Compound; Symmetry; System; measured; Method; Result
CdZnSe2; P3m1; -; CdZnSe2 (alloy, F-43m): band gap = 2.1 eV (experimental value quoted from Adachi's 2009 compilation); HSE06@PBE; computed Eg 1.47 eV
ZnAu; #194; -; ZnAu (Pm-3m): formation enthalpy = -46.1 kJ/mol (298 K); SevenNet-l3i5 (machine-learned potential); heat of formation -0.19 eV/atom
NiPtGeSi; #4; (100) surface plane, 14.6 Å film; -; AM05; work function 4.60 eV
Ga3As2Sb; I-4m2; -; -; DFT-PBEsol; heat of formation -0.22 eV/atom
Cd2Y; #191; (11-20) surface plane, 12.4 Å film; -; DFT-PBE; "mean NN distance 3.023 angstrom; slab thickness d between the centres of the outermost atoms 10.22 angstrom; shortest interatomic distance d_min 2.808 angstrom"
M'-type TaYO4; -; (010) surface plane, 5.4 Å film; -; DFT-PBE; ionization potential (IP) 7.53 eV
rock salt RbBr; #225; (110) surface plane, 14.9 Å film; -; r2SCAN+D4; ionization potential (IP) 5.70 eV
GaInSc2O6; #164; neutral Cu in an interstitial position (Cu_i), 30-atom cell; -; DFT-HSE06; "computed largest energy gap near the Fermi level 1.609 eV; computed energy of the lowest unoccupied state relative to the highest occupied state 0.000 eV"
Al2GaIn2Sb5; #160; -; -; PET-MAD-S 1.6 (machine-learned potential); lowest optical phonon frequency at Γ (imaginary shown as negative) 28.86 cm-1
SnSi2Ge3; #156; (11-20) surface plane, 6.2 Å film, hydrogen-capped; -; DFT (LDA); computed minimum direct band gap 1.511 eV
Pd3Li; Pm-3m; (111) surface, 4.5 Å film; -; DFT (LDA); density of states within about 0.2 eV of the Fermi energy 1.097 states/eV per atom
monoclinic Ga2S3; -; (010) surface plane, 9.5 Å film; -; PBE0@PBE; electron affinity 3.40 eV